First-principles data

## Br3Ga (P21/c, no. 14)
r2SCAN-L results
average volume per atom: 34.5 Å3/atom
expt.: volume = 32.76 Å³/atom (diffraction)

## α-Bi2O3 (P21/c, no. 14)
B3LYP results
calculated bandgap energy: 4.04 eV
expt.: band gap = 2.85 eV (α, monoclinic)